Computed values

compound & symmetry & case & expt. & method & volume [Å³ per atom] \\
\hline
CoNiPd$_{2}$ & #8 & - & - & optB88-vdW & 13.2 \\
stishovite (O$_{2}$Si) & - & - & volume 7.75 Å³/atom (diffraction) & r2SCAN & 7.8 \\
Ge2InSbTe5 & Cm & +3% biaxial strain in the (100) plane & - & PBE & 34.5 \\
Ca2LaTaN4 & I-4m2 & - & - & PBEsol & 14.1 \\
CoNiCu2 & Pmm2 & +0.5% uniaxial strain along [001] & - & PBE & 11.5 \\
Ge$_{2}$O$_{6}$ScTa & #225 & - & - & LDA & 12.3 \\
ordered PbS$_{0.5}$Se$_{0.5}$ & #166 & - & - & MACE-MPA-0 (machine-learned potential) & 28.7 \\
BiGe$_{2}$Nb$_{2}$Sb & #99 & (100) plane strained biaxially by -1.6% & - & PET-MAD-S 1.6 (machine-learned potential) & 19.4 \\
CsCl-type FeRh & - & - & volume 13.41 Å³/atom (diffraction) & PET-OMat-S (machine-learned potential) & 13.5 \\
tetragonal PbTiO3 & P4mm & +1.5% uniaxial strain along [110] & unstrained PbTiO3 (P4mm): volume 12.62 Å³/atom (298 K, diffraction) & PBE & 14.0 \\
As$_{2}$Ga$_{3}$P & #8 & under uniaxial strain of -2% in the [010] direction & - & MACE-MPA-0 (machine-learned potential) & 22.4 \\
AgAl$_{10}$CuNb$_{2}$Ta$_{2}$ & #139 & - & - & PBE & 16.2 \\
Ge3Si5 & Amm2 & -1.6% uniaxial strain along [010] & - & r2SCAN & 20.9 \\
NiCo3Si8 & Cmmm & -0.8% biaxial strain in the (010) plane & - & CHGNet 0.3.0 (machine-learned potential) & 12.9 \\
AlInO$_{3}$ & #155 & (0001) plane strained biaxially by -0.5% & - & revPBE+D3(BJ) & 10.7 \\
Ni3O4 & Fd-3m & +2% biaxial strain in the (001) plane & - & PET-OMat-S (machine-learned potential) & 10.3 \\
Li$_{2}$MoO$_{6}$Zr & #146 & - & - & MACE-MPA-0 (machine-learned potential) & 11.3 \\
CdPb$_{3}$Se$_{4}$ & #12 & (100) plane strained biaxially by -1.5% & - & PET-MAD-S 1.6 (machine-learned potential) & 27.5 \\
Hg2Al3InSe8 & C2 & - & - & PET-MAD-S 1.6 (machine-learned potential) & 26.8 \\
4H diamond (C) & - & - & C (Fd-3m): volume 5.67 Å³/atom (293 K, diffraction) & RPBE & 5.8 \\
wurtzite CdS & P63mc & - & volume 25.12 Å³/atom (diffraction) & PBEsol & 24.8 \\
AlB$_{7}$P$_{8}$ & #187 & 4 GPa & - & MACE-MPA-0+D3(BJ) (machine-learned potential) & 14.6 \\
Li$_{2}$TaTe$_{2}$ & #115 & - & - & PBE & 25.1 \\
Sn3PO4F3 & R3 & +0.8% uniaxial strain along [1-100] & unstrained Sn3PO4F3 (R3): volume 17.34 Å³/atom (diffraction) & MACE-MPA-0 (machine-learned potential) & 18.7 \\
C$_{2}$In$_{2}$LiTl & #187 & - & - & r2SCAN & 18.3 \\
fcc Sb & - & - & volume 24.49 Å³/atom (diffraction) & LDA & 25.5 \\
KBe2BO3F2 & R32 & at 10 GPa & KBe2BO3F2 (R32) at ambient pressure: volume 11.78 Å³/atom (diffraction) & PET-OMat-S (machine-learned potential) & 9.4 \\
vanadium rhenium selenide VReSe4 & P-6m2 & at 6 GPa & - & rev-vdW-DF2 & 17.8 \\
CGeNbSn & #156 & - & - & PBEsol & 18.1 \\
YAlN2 & I41/amd & - & - & PBE & 12.0 \\
TaNb3 & Fm-3m & - & - & PBE & 18.2 \\
Fe$_{4}$PdPt$_{3}$ & #65 & (010) plane strained biaxially by +1% & - & PET-OMat-S (machine-learned potential) & 14.1 \\